{"compound": "Nb1 S1 Te1", "system": "sheet", "method": "GGA-PBEsol", "theoretical band gap [eV]": 0.0}
{"compound": "orthorhombic ordered Sn0.5Ge0.5O2", "space_group": "Cmmm, no. 65", "method": "GGA-PBEsol", "theoretical band gap [eV]": 0.9}
{"compound": "rhombohedral Co4 Fe2 Ga1 Tl1", "space_group": "R-3m, no. 166", "method": "r²SCAN", "theoretical band gap [eV]": 0.0}
{"compound": "rhombohedral ordered Cd0.2Zn0.8S", "space_group": "R3m, no. 160", "system": "+2.4% biaxial strain in the (10-10) plane", "lab value": "Cd0.2Zn0.8S (alloy, F-43m): band gap = 3.25 eV (film, 190 nm, optical absorption)", "method": "GGA-PBE", "theoretical band gap [eV]": 1.4}
{"compound": "Sn4S5Se3", "space_group": "Pm", "system": "Pm order with 54% unlike pairs", "lab value": "SnS1.25Se0.75 (alloy, P-3m1): optical gap = 1.71 eV (300 K, piezoreflectance)", "method": "revTPSS", "theoretical band gap [eV]": 0.8}
{"compound": "TaNb3C2N2", "space_group": "Pmm2", "system": "-1.5% biaxial strain in the (100) plane", "method": "GGA-PBE", "theoretical band gap [eV]": 0.0}
{"compound": "tetragonal ordered Mg0.8Zn0.2O", "space_group": "I4/m, no. 87", "method": "PBE+D3(BJ)", "theoretical band gap [eV]": 3.0}
{"compound": "CoNi2Si6", "space_group": "I4/mmm", "system": "at 1.5 GPa", "method": "GGA-PBEsol", "theoretical band gap [eV]": 0.0}